* ZnTe, doped with 10^16.7 cm⁻³ Cu, grown at 420 °C with anion share 0.6: our DFT code (r²SCAN) log₁₀(p/cm⁻³) 16.72, acceptor energy level 0.0873 eV, log10 concentration at the solubility limit (at./cm³) 19.22, supersaturation Δμ -0.618 eV
* Pt2 Sn1 Tm1 (P63/mmc): DFT-r2SCAN ρ 14.32 g/cm^3, decomposition energy (negative if stable) -23 meV per atom, density of states at the Fermi level 0.41 per eV per atom
* Cd1 O3 Rb4 (R3c): DFT-r2SCAN average volume per atom 26 Å³ per atom
* I1 N1 Sr2 (R-3m): r²SCAN+rVV10 magnetization M 0.0 μB per atom
* Mo1 Na4 O5 (P-1): DFT-r2SCAN calculated E_g^dir 3.17 eV
* CuI:Li ([Li] = 10^15.1 cm⁻³, growth temperature 200 °C, anion share 1): VASP (PBEsol with hybrid band edges) log₁₀(p/cm⁻³) 19.03, log10 concentration at the solubility limit (at./cm³) 21.17, supersaturation Δμ -0.570 eV
* Al1 Ba1 Ge1 (10-11) surface (P-6m2): r²SCAN+rVV10 surface energy γ 0.7 J/m²
* Br9 Cs3 Sb2 (P-3m1): r²SCAN+rVV10 average volume per atom 37 Å³ per atom [lab value: volume = 37.80 Å³/atom (diffraction)]
* B2 Ga2 O7 Sr1 (Cmcm): PBEsol, quasi-harmonic to first order average linear thermal expansion coefficient at 300 K (PBEsol) 8.0 ppm/°C, linear thermal expansivity α averaged from 300 K to 1000 K using the PBEsol functional 9.3 ppm/°C, mode-averaged Grüneisen parameter at 300 K calculated with the PBEsol functional 0.84
* rock salt ZnS (311) surface, different surface termination: DFT-PBE (remark: perhaps lowered by a distortion) surface energy γ 0.4 J/m²
* As1 Cl1 Li4 (I41/a): DFT-r2SCAN average volume per atom 19 Å³ per atom
* InP: InP with 2 N added, and 2 In and 1 P removed, structure 369c3c: our DFT code (PBEsol) energy referenced to the starting point -1.50 eV
* cubic BN, doped with 10^20 cm⁻³ Be, grown at 1700 °C with anion share 1: VASP (PBEsol with hybrid band edges) (remark: in holes, at the solubility limit) log10 doping limit (cm⁻³) 16.17
* GaSb with 10% GaAs, doped with 10^20.23 cm⁻³ Be, grown at 700 °C with anion share 0.7: our DFT code (r²SCAN) log₁₀(p/cm⁻³) 20.23, acceptor energy level 0.0110 eV, log10(compensating charge concentration [cm^-3]) 15.1, supersaturation Δμ -0.198 eV
* SrSnAs2O6 (R-3): DFT-r2SCAN ρ 5.20 g/cm^3, cohesive energy of the solid 4.63 eV atom⁻¹
* S1 Zr1 (P4/nmm): PET-OMat, on slabs that it relaxed and DFT didn't weighted surface energy of the Wulff shape (slabs relaxed by MLIP only) 0.33 J/m², Wulff area fraction of the predominant crystal form, from slabs optimized solely with a machine-learned interatomic potential 63 %, flatness of the Wulff construction from ML-relaxed slabs without DFT relaxation 3.35, elongation ratio of the Wulff construction (ML-potential-relaxed slabs, no DFT relaxation) 1, sphericity Ψ of the Wulff construction from MLIP-relaxed slabs without DFT relaxation 0.68
* La1 Ni1 O6 Sb1 (P312): r²SCAN+rVV10 magnetization M 0.0 μB per atom
* Ge1 Hf1 Se1 (001) surface (P4/nmm): r²SCAN+rVV10 electron work function 4.7 eV
* Ac1 Li1 Te2 (R-3m): r²SCAN+rVV10 magnetization M 0.0 μB per atom
* Os3Pt on Os(0001) at 300 °C and 100 Pa: our DFT code (PBE) minimum exchange energy with the second layer 1.25 eV, activation energy of the reaction between O and H atoms 1.62 eV, barrier height for OH + H 0.72 eV, common logarithm of the cleaning duration in seconds 2.10
* Eu2Pd4As3 (I-4m2): DFT-r2SCAN (remark: the magnetic order is undecided) magnetization M 1.5 μB per atom
* KRhPb4 (P4/nbm), (001) surface: DFT-PBE surface energy γ 0.2 J/m²
* Cs2 H4 Pt1 (P42/mnm): r²SCAN+rVV10 magnetization M 0.0 μB per atom
* Al2 Li1 Pt1 (111) surface (Fm-3m): r²SCAN+rVV10 electron work function 3.4 eV